DFT results

Crystal & Space group & Functional & Result & measured \\
\hline
Ga3AlO6 & P-1 & HSE06 & calculated direct gap E$_{g}$^dir 4.72 eV & Al0.5Ga1.5O3 (alloy, monoclinic beta, C2/m): band gap 5.15 eV (film, XPS energy loss onset) \\
CuIn$_{2}$PSe$_{2}$ & I$\bar{4}$m2, #119 & HSE06 & calculated direct gap E$_{g}$^dir 0.78 eV; bandgap calculated with spin–orbit coupling (SOC) 0.72 eV & - \\
CuCrHfSe4 & Imma & HSE06 & calculated direct gap E$_{g}$^dir 0.73 eV & - \\
CuCdGaS3 & C2221 & HSE06 & calculated direct gap E$_{g}$^dir 1.88 eV & - \\
YInSe$_{3}$ & Pnma, #62 & HSE06 & calculated direct gap E$_{g}$^dir 1.33 eV; bandgap calculated with spin–orbit coupling (SOC) 1.17 eV & - \\
Ruddlesden-Popper Sr3Cr2O7 & I4/mmm & HSE06 & calculated direct gap E$_{g}$^dir 2.39 eV; ρ 5.46 g/cm3; E$_{hull}$ (compound itself excluded from the hull) 37 meV atom⁻¹ & - \\
double perovskite Sr2CuTeO6 & - & HSE06 & calculated direct gap E$_{g}$^dir 3.68 eV & - \\
AuIn$_{5}$Se$_{8}$ & P$\bar{4}$2m, #111 & HSE06 & calculated direct gap E$_{g}$^dir 0.97 eV & - \\
Cu2MgSiTe3S & Cm & HSE06 & calculated direct gap E$_{g}$^dir 1.75 eV; bandgap calculated with spin–orbit coupling (SOC) 1.60 eV & - \\
CaTaO$_{2}$N & Pmc2$_{1}$, #26 & HSE06 & calculated direct gap E$_{g}$^dir 2.82 eV; ρ 7.23 g/cm3; E$_{hull}$ (compound itself excluded from the hull) 13 meV atom⁻¹ & CaTaO2N (alloy, Pnma): band gap 2.6 eV \\
AgCuAl$_{2}$Te$_{4}$ & I$\bar{4}$, #82 & HSEsol & calculated direct gap E$_{g}$^dir 2.13 eV; bandgap calculated with spin–orbit coupling (SOC) 1.91 eV; ρ 5.41 g/cm3; E$_{hull}$ (compound itself excluded from the hull) 5 meV atom⁻¹ & - \\
scheelite-type HfSiO4 & I41/a & HSE06 & calculated direct gap E$_{g}$^dir 6.90 eV & - \\
α-LiSiON & - & HSE06 & calculated direct gap E$_{g}$^dir 7.20 eV & - \\
Sr$_{2}$PH & P2$_{1}$/c, #14 & HSE06 & calculated direct gap E$_{g}$^dir 2.43 eV; bandgap calculated with spin–orbit coupling (SOC) 2.30 eV & - \\
PtS$_{2}$ & R$\bar{3}$m, #166 & HSE06+D3 & calculated direct gap E$_{g}$^dir 1.92 eV; bandgap calculated with spin–orbit coupling (SOC) 1.50 eV; ρ 7.68 g/cm3; E$_{hull}$ (compound itself excluded from the hull) 29 meV atom⁻¹ & PtS2 (P-3m1): band gap 0.7 eV (powder, quoted from Hulliger); PtS2 (hexagonal, P-3m1): density 7.66 g/cm³ (powder) \\
Rb$_{2}$CeO$_{3}$ & C2/m, #12 & HSE06 & calculated direct gap E$_{g}$^dir 4.03 eV; bandgap calculated with spin–orbit coupling (SOC) 3.89 eV & - \\